compound, space group, system, method, remark, result, observed
VMo2CrN4, P-6m2, shear strain of +5.4% between the [11-20] and [0001] directions, rSCAN, -, N(E) within ~0.2 eV of E_F 0.451 states/eV per atom, -
Ta2O5, Pmmn, -, PBEsol, -, cell volume per atom 13.8 Å3/atom, Ta2O5 (Pmmm): volume = 12.73 Å³/atom (diffraction)
WTi2Se6, C2/m, -, r2SCAN+rVV10, -, calculated density 6.515 g cm⁻³; mean NN distance 2.535 Å; lattice constant a 17.99 Å; b 3.456 Å; c 6.179 Å; conventional unit cell angle β 90.08 degrees, -
V3Fe3Co2, P-4m2, -, PBEsol, -, total magnetic moment per atom 1.02 μB per atom, -
ordered In0.4Ga0.6N, C2, -, vdW-DF, -, hole effective mass m_h* harmonically averaged over directions 0.147 m0, -
SrSc2ZrO6, R32, -, PBE, -, cell volume per atom 13.0 Å3/atom, -
BaSrTi2O6, Imm2, -, LDA, -, calculated VBM–CBM gap 1.93 eV, "Ba0.5Sr0.5TiO3 (alloy, Pm-3m): optical gap = 3.96 eV (film)"
Li2TaNbSe6, R3, -, PBEsol, -, ΔE_f -0.81 eV/atom, -
In2GaAlS6, P-6m2, -, PBEsol, without LO-TO splitting, highest-frequency Γ mode without LO–TO splitting 443 cm⁻¹, -
GeBiSbSe4, R3m, -, PET-OMat-S (machine-learned potential), doubtful: it relaxed to a cell whose proportions differ from the given one's by over 8%, K_0 37 GPa, -
BaSrTa2O6, P4/mmm, +0.8% [100] uniaxial strain, PBE, "doubtful: the k-mesh, or the interpolation on it, may be too coarse", density of states at the Fermi level 0.245 states/eV per atom, -
ordered In0.25Al0.75Sb, R3m, -, r2SCAN, -, calculated minimum direct band gap 1.199 eV, -
SnSi3, P-4m2, -, PBEsol, without LO-TO splitting, highest-frequency Γ mode without LO–TO splitting 454 cm⁻¹, -
GaTaCGe, P3m1, +1% (0001) biaxial strain, PBE, -, out-of-plane strain normal to (0001) -0.748 %, -
LaYAl2O6, R32, -, LDA, -, calculated VBM–CBM gap 4.46 eV, -
KRbSn2O3, R-3m, +0.8% (0001) biaxial strain, LDA, -, out-of-plane strain normal to (0001) -0.192 %, -
WTiS3Se, P3m1, at a pressure of 4.5 GPa, r2SCAN+rVV10, -, N(E) within ~0.2 eV of E_F 0.256 states/eV per atom, -
NbSiC2, P-4m2, -, LDA, -, N(E) within ~0.2 eV of E_F 0.645 states/eV per atom; mean carrier speed at the Fermi energy 3.409 10⁵ m/s, -
TlGaO2, P4mm, -, r2SCAN, doubtful, hole effective mass m_h* harmonically averaged over directions 1.190 m0, -
SrAl2TiO6, Imm2, -, revTPSS, doubtful: it includes the strain energy of another functional's geometry, ΔE_f -2.94 eV/atom, -
ZrHg3, Pm-3m, -, PET-MAD-S 1.6 (machine-learned potential), -, cell volume per atom 21.6 Å3/atom, volume = 20.79 Å³/atom (diffraction)
TaSe2, -, nanosheet, PBEsol, -, N(E) within ~0.2 eV of E_F 0.790 states/eV per atom; mean in-plane stiffness (2D Young's modulus) 91.21 N/m, -
Ga10P8SbAs, Pm, -, r2SCAN, -, calculated VBM–CBM gap 0.70 eV, -
VNbO4, Cmmm, at a pressure of 4 GPa, PBE, -, cell volume per atom 10.9 Å3/atom, -